DFT results

HfTaNbN3 in P21/m / PET-OMat-S (machine-learned potential) (remark: without LO-TO splitting) / highest-frequency Γ mode without LO–TO splitting 618 cm⁻¹
ThGeSe in I4/mmm / PET-MAD-S 1.6 (machine-learned potential) (remark: without LO-TO splitting) / highest-frequency Γ mode without LO–TO splitting 196 cm⁻¹
HfO6SnSr2 in Fm-3m, cubic, at the lattice parameters of Sr2HfGeO6 / r2SCAN (remark: without LO-TO splitting) / highest-frequency Γ mode without LO–TO splitting 996 cm⁻¹
Ge3C in P3m1 / PET-MAD-S 1.6 (machine-learned potential) (remark: without LO-TO splitting) / highest-frequency Γ mode without LO–TO splitting 620 cm⁻¹
SiSn in F-43m / PET-MAD-S 1.6 (machine-learned potential) (remark: without LO-TO splitting) / highest-frequency Γ mode without LO–TO splitting 337 cm⁻¹
Al2CoCu in P-6m2, hexagonal / EAM (force field) (remark: doubtful: it relaxed to a cell whose proportions differ from the given one's by over 8%; without LO-TO splitting) / highest-frequency Γ mode without LO–TO splitting 303 cm⁻¹
CsNbO3 in Amm2, orthorhombic / MACE-MPA-0 (machine-learned potential) (remark: without LO-TO splitting) / highest-frequency Γ mode without LO–TO splitting 833 cm⁻¹
wurtzite CdSe in P63mc, hexagonal, ε_[0001] = +1%, uniaxial / PET-OMat-S (machine-learned potential) (remark: without LO-TO splitting) / highest-frequency Γ mode without LO–TO splitting 172 cm⁻¹
Cd6S3SeTe2 in P3m1, trigonal / PET-OMat-S (machine-learned potential) (remark: without LO-TO splitting) / highest-frequency Γ mode without LO–TO splitting 273 cm⁻¹
wurtzite GaP in P63mc, hexagonal, +4.5% equibiaxial strain in (11-20) / GFN1-xTB (tight binding) (remark: without LO-TO splitting) / highest-frequency Γ mode without LO–TO splitting 289 cm⁻¹; vs observed: unstrained GaP (F-43m): highest zone-centre phonon 364.2 cm⁻¹ (far-infrared ellipsometry)
Ba2O6SnZr in P4/mmm, tetragonal / rigid-ion Morse (force field) (remark: without LO-TO splitting) / highest-frequency Γ mode without LO–TO splitting 846 cm⁻¹
hcp Pd in P63/mmc, hexagonal, +4.5% shear, axes [1-100] and [0001] / GFN1-xTB (tight binding) (remark: without LO-TO splitting) / highest-frequency Γ mode without LO–TO splitting 183 cm⁻¹
tetragonal MgO6Sr2W, -1% equibiaxial strain in (001) / PBE (remark: without LO-TO splitting) / highest-frequency Γ mode without LO–TO splitting 819 cm⁻¹; vs observed: unstrained MgO6Sr2W (I4/m): highest zone-centre phonon 857 cm⁻¹ (powder, Raman)
hcp Mg in P63/mmc, at 2 GPa / PBE (remark: without LO-TO splitting) / highest-frequency Γ mode without LO–TO splitting 280 cm⁻¹; vs observed: Mg (hcp, P63/mmc) at ambient pressure: highest zone-centre phonon 7.23 THz (290 K, Γ3+ mode, from force-constant fit to measured phonon data)
SrGaGeH in P3m1, -1% biaxial strain in the (10-10) plane / PET-OMat-S+D3(BJ) (machine-learned potential) (remark: without LO-TO splitting) / highest-frequency Γ mode without LO–TO splitting 1169 cm⁻¹
NbO4Y in Cmmm, orthorhombic / PET-OMat-S (machine-learned potential) (remark: without LO-TO splitting) / highest-frequency Γ mode without LO–TO splitting 758 cm⁻¹; vs observed: NbO4Y (M fergusonite (monoclinic), C2/c): highest zone-centre phonon 815 cm⁻¹ (powder, Raman-active modes only, Raman spectroscopy)